compound, symmetry, case, method, remark, average volume per atom [Å³/atom], measured
In4BN4As, R3m, at 1 GPa, r²SCAN, -, 16, -
Hf2GeSiO8, "I-4, No. 82", -, SevenNet-0 (machine-learned potential), -, 10, -
Sr2HfIrO6, C2/m, -, HSE06, -, 13, -
Pd2Ag, "I4/mmm, No. 139", -, r²SCAN, -, 16, -
Hf3Ni3Ge2Si, "P-62m, No. 189", +1.2% biaxial strain in the (10-10) plane, r²SCAN, -, 15, -
UNiSb2, "P4/nmm, No. 129", -, r²SCAN, not the ground state; doubtful, 22, -
Ce2S2Te, "P-3m1, No. 164", -, PET-OMat-S (machine-learned potential), -, 30, -
MgCu2SiS4, "Pmn21, No. 31", -, r²SCAN, -, 19, "volume = 18.83 Å³/atom (293 K, diffraction)"
Nb4Co3Ni3Cu2, Pm, -, PBEsol, -, 13, -
TiFe2Al, "P4/mmm, No. 123", -0.75% biaxial strain in the (100) plane, vdW-DF2, -, 13, -
Al2Zr2Se3S3, "Pm, No. 6", -, BEEF-vdW, -, 22, -
Zr4Pt4SnGeSi2, "Pm, No. 6", -1.2% uniaxial strain along [001], HSE06, -, 20, -
SnSeO, "P31, No. 144", +0.5% biaxial strain in the (0001) plane, r²SCAN, -, 26, -
In3Se4, R-3m, -1.2% uniaxial strain along [1-100], HSE06+D3(BJ), -, 24, -
MgHgMn2Te4, "R3m, No. 160", -, MACE-MPA-0 (machine-learned potential), not the ground state, 34, -
Ba6TiO8, Fm-3m, -, SevenNet-l3i5 (machine-learned potential), -, 21, -
Sc5Cu4Al, "P4/mmm, No. 123", +4.5% uniaxial strain along [100], r²SCAN, -, 18, -
Ga4TaNb3O16, "C2, No. 5", -2.4% uniaxial strain along [001], r²SCAN, -, 11, -
C6H17AsN2O5, "P-1, No. 2", -, HSE06+D3, -, 8, "volume = 8.40 Å³/atom (120 K, diffraction)"
ordered Cs1.5Rb0.5S, "P-4m2, No. 115", -, SCAN+rVV10, -, 43, -
CaCoNi2Ga4, "R-3m, No. 166", -, MACE-MPA-0 (machine-learned potential), -, 16, -
In2O3, "Pbcn, No. 60", -, PBEsol, -, 12, In2O3 (R-3c): volume = 12.61 Å³/atom (diffraction)
Sc3CoSn3Ge2, "P-62m, No. 189", -, HSE06, -, 20, -
PdGa, Pm-3m, -, r²SCAN, -, 15, "PdGa (P213): volume = 14.68 Å³/atom (295 K, diffraction)"